Simulation summary

According to PET-OMAD-S (machine-learned potential), ordered BeGe$_{0.5}$Si$_{0.5}$As$_{2}$ [P1, No. 1] has a formation energy of -0.16 eV per atom.

According to v2-sregTM, Ti5TaFe6 [Immm] has a calculated energy gap of 0.00 eV.

At the HSE06 level, MnMg$_{6}$As$_{2}$ [P3, No. 143] shows a calculated energy gap of 0.00 eV.

According to r2SCAN, CoMo$_{2}$ [I4/mcm, No. 140] has an average volume per atom of 13.8 A^3/atom.

According to PET-OMat-S+D3(BJ) (machine-learned potential), C$_{12}$H$_{10}$CuN$_{12}$ [P-1, No. 2] (-1.5% biaxial strain in the (001) plane) has an E(ε) − E(0) of 0.313 meV per atom and a half-trace of the in-plane stress tensor (compression negative) of -0.353 GPa.

According to HSEsol+SOC, tantalum(IV) selenide (TaSe$_{2}$) [Fmm2, No. 42] (-1% biaxial strain in the (010) plane) has a calculated energy gap of 0.00 eV. In the lab, unstrained TaSe2 (2H, P63/mmc) shows a band gap of 0 eV (a metal, no gap).

At the HSE06+D3 level, Al4Te4BrClI2 [P1] shows a calculated min. direct gap of 2.840 eV and a m$_{h}$* (harmonic average over directions) of 0.642 m₀.

According to HSE06, Cd$_{3}$BePb$_{2}$Se$_{6}$ [P3m1, No. 156] has a mass density of 5.711 g/cc, an average nearest-neighbour interatomic distance of 2.593 Å, an a-axis length of 4.236 Å, a lattice parameter c of 23.09 Å and a ⟨d⟩ from the Pb site to its 4 NNs of 2.948 Å.

According to PBEsol, Cd$_{3}$PbSSe$_{3}$ [P3m1, No. 156] has an average volume per atom of 29.5 A^3/atom.

According to r2SCAN, zincblende mercury oxide has an average volume per atom of 18.0 A^3/atom. As measured, HgO (Imm2) has a volume of 16.13 Å³/atom (diffraction).

According to HSE06, CdCu$_{2}$SiSe$_{2}$Te$_{2}$ [Fmm2, No. 42] (-2.25% biaxial strain in the (100) plane) has an average volume per atom of 24.7 A^3/atom.

At the r2SCAN level, FeZnTi2O6 [R3] shows a highest spin magnetic moment among all atomic sites of 3.679 Bohr magnetons.

According to PET-OMAD-S (machine-learned potential), V3Sb [Cmcm] has an average volume per atom of 14.8 A^3/atom. Measurements on V3Sb (Pm-3n) find a volume of 14.71 Å³/atom (diffraction).

At the PET-MAD-S 1.6 (machine-learned potential) level, ordered In$_{0.4}$Al$_{0.6}$As$_{0.8}$Sb$_{0.2}$ [I-4m2, No. 119] shows a B$_{0}$ of 60 GPa.

According to SCAN, Al$_{5}$FeHf [P4/mmm, No. 123] has a calculated energy gap of 0.00 eV.

According to PBEsol, BaSrAl4Ge4 [Cmmm] has a density of states N(E) averaged over approximately E$_{F}$ ± 0.2 eV of 0.211 states/eV per atom.